Computed values

KAg(NO3)2 [C2/c]
functional: r2SCAN
mean atomic volume: 15 Å3/atom
experimental value: KAg(NO3)2 (P21/c): volume 14.08 Å³/atom (diffraction)

MgTiO3 (magnesium titanium oxide) [P-1]
functional: r2SCAN
C11: 201 GPa
C12: 56.0 GPa
C13: 60.1 GPa
C22: 140 GPa
C23: 43.8 GPa
C33: 93.1 GPa

intermetallic Pt2AuAl2 [P4/mbm]
functional: r2SCAN
absorptive part of the interband relative permittivity at 0.5 eV: 48
absorptive part of the interband relative permittivity at 0.75 eV: 29
absorptive part of the interband relative permittivity at 1 eV: 27
absorptive part of the interband relative permittivity at 1.25 eV: 23
absorptive part of the interband relative permittivity at 1.5 eV: 18
absorptive part of the interband relative permittivity at 2 eV: 18

C11H7N5 [Cc]
functional: r2SCAN+rVV10
average atomic basin volume of carbon from Bader analysis: 9.5 Å³
average atomic basin volume of hydrogen from Bader analysis: 6.5 Å³
average atomic basin volume of nitrogen from Bader analysis: 15.4 Å³

BaHgI4 (barium mercury iodide) [I4_1/amd]
functional: r2SCAN+rVV10
occupation n_5p per Ba atom: 6.0
VBM-referenced center of mass of the occupied Ba 5p partial DOS: -12.26 eV
occupation n_5d per Hg atom: 10
VBM-referenced center of mass of the occupied Hg 5d partial DOS: -5.87 eV
occupation n_5p per I atom: 5.6
VBM-referenced center of mass of the occupied I 5p partial DOS: -1.05 eV

Pb3SnCl8 (lead tin chloride) [C2], tin-119 Mössbauer spectra
functional: r2SCAN+rVV10
Sn Mössbauer shift δ (w.r.t. CaSnO3 or SnO2): 3.99 mm/s
quadrupole splitting (QS) at the Sn site: -0.72 mm/s
principal EFG component Vzz at the Sn site: 7.55 ×10²¹ V/m²
electric field gradient asymmetry η at the tin nucleus: 0.97

Tl2PbZrSe4 [C2/c]
functional: HSE06
calculated minimum direct band gap: 1.74 eV
calculated Eg^SOC: 0.81 eV
calculated minimum direct band gap with spin-orbit coupling: 1.63 eV

intermetallic Sr2Ga3Al5 [P-4m2]
functional: r2SCAN
strontium 4d density of states at the Fermi energy per eV per strontium atom: 0.18
gallium 4s density of states at the Fermi energy per eV per gallium atom: 0.052
gallium 4p density of states at the Fermi energy per eV per gallium atom: 0.19
aluminum 3p density of states at the Fermi energy per eV per aluminum atom: 0.17

CsEu(SeO4)2 [R-3]
functional: r2SCAN shifted to the HSE06 gap
refractive index at 589 nm (E ⊥ c): 1.65
index of refraction for c-polarized light (589 nm): 1.68

Y4OsCl4 (yttrium osmium chloride) [C2/c]
functional: r2SCAN+rVV10
distance between the nearest yttrium and chlorine atoms: 2.82 Å
distance between the nearest yttrium and osmium atoms: 2.87 Å

intermetallic SrIr2Al10 [Cmcm]
functional: r2SCAN
density of states at the Fermi energy: 0.14 per eV per atom

Rb2Mg2SeS2 [C2/m]
functional: r2SCAN+rVV10
distance between the nearest magnesium and selenium atoms: 2.48 Å
distance between the nearest magnesium and sulfur atoms: 2.49 Å
distance between the nearest rubidium and selenium atoms: 3.32 Å